Computed values

compound, space group, functional, remark, atomic volume [Å³ per atom], measured
SrAgGaN, P4/nmm, optB88-vdW, -, 19.6, -
RbK3S2, P-4m2, DFT-PBEsol, -, 33.9, -
Fe2RuCo3Ga6, C2/m, r²SCAN+rVV10, doubtful, 12.2, -
cubic CdSc3N, "Pm-3m, cubic", DFT-r2SCAN, -, 17.7, -
tetragonal Ca2PtPd, "P4/mmm, tetragonal", DFT-PBEsol, -, 20.4, -
PdCuNiSn2, P3m1, DFT-HSE06, -, 17.3, -
Heusler TiPd2Sn, -, OFR2, -, 16.3, -
monoclinic CdHgZn4Se2Te4, "C2, monoclinic", MACE-MPA-0 (machine-learned potential), -, 30.0, -
rhombohedral InAlPSb, "R3m, rhombohedral", DFT-HSE06, -, 27.3, -
tetragonal Ti3Co2Ga, "P4/mmm, tetragonal", vdW-DF-cx, -, 13.6, -
KNa2POS3, Cm, MACE-MPA-0 (machine-learned potential), -, 23.0, -
monoclinic CoAlSi, "P21/m, monoclinic", DFT-r2SCAN, -, 13.4, -
hexagonal BaAuGe, "P63/mmc, hexagonal", DFT-r2SCAN, -, 28.2, -
cubic CsO4Cl, F-43m, r²SCAN-L, -, 20.0, volume = 21.01 Å³/atom (diffraction)
rhombohedral Sc2SbSe, "R-3m, rhombohedral", mBEEF, -, 22.9, -
ZrTi, P4/mmm, PET-OMAD-S (machine-learned potential), -, 19.3, -